Simulation summary

compound; symmetry; case; functional; volume [Å³/atom]; measured
TiNbGe2As2; P4mm; -; r2SCAN+SOC; 16.8; -
zinc-blende InSb; F-43m; at 2 GPa; PBEsol; 33.3; InSb (F-43m) at ambient pressure: volume = 33.85 Å³/atom (diffraction)
Lu₂AsBi; R-3m, no. 166; +1.2% biaxial strain in the (0001) plane; r2SCAN+SOC; 26.3; -
Zn₂MgSrF₈; Cmmm, no. 65; -; r2SCAN; 13.0; -
Ba₂TlCsBr₆; R3, no. 146; -; PBEsol; 43.4; -
GaIn₄YN₆; C2/m, no. 12; -; PET-OMAD-S (machine-learned potential); 12.4; -
Sn₅Si₂C; P3m1, no. 156; at 8 GPa; optB86b-vdW; 23.6; -
GaB₃N₄; P-43m, no. 215; -; TPSS; 7.3; -